Computed values

ZrGeO$_{4}$ (zirconium orthogermanate) (P$\bar{4}$m2)
functional: PBE
remark: doubtful
direction-averaged hole mass m$_{h}$ (harmonic mean): 1.507 mₑ

CdZnSe2 (P3m1)
functional: PET-OMAD-S+D3(BJ) (machine-learned potential)
mean atomic volume: 24 Å³ per atom

HfVN$_{2}$ (Imm2)
functional: PBEsol
volumetric mass density: 10.52 g/cm3
mean nearest-neighbor separation: 2.130 Å
lattice parameter a: 2.911 Å
b lattice parameter: 5.529 Å
cell length c: 5.049 Å
mean Hf-site bond distance (CN = 6): 2.191 Å

CdZn3S2Se2 (R3m)
functional: PBEsol
Θ$_{D}$ (elastic): 271.5 K

CoAg (Cmmm)
functional: PBEsol
density of electronic states g(E) within roughly 0.2 eV on either side of the Fermi level: 1.161 states/eV per atom
mean carrier speed at the Fermi energy: 3.080 10⁵ m/s
electron spin polarization in an energy window around E$_{F}$: -75.48 %
maximum spin magnetic moment on a single atom: 1.744 μ_B

SiC (carborundum) (R$\bar{3}$m)
functional: GFN1-xTB (tight binding)
remark: without LO-TO splitting
highest-frequency Γ mode without LO–TO splitting: 836 cm^-1
experiment: SiC (3-layer polytype, F-43m): highest zone-centre phonon 795 cm⁻¹ (Raman)

YCo6Ge6 (P6/mmm)
functional: LDA
density of electronic states g(E) within roughly 0.4 eV on either side of the Fermi level: 0.644 states/eV per atom

Li$_{7}$Ag$_{2}$N$_{3}$ (R$\bar{3}$m)
functional: PBE
remark: without LO-TO splitting
highest-frequency Γ mode without LO–TO splitting: 683 cm^-1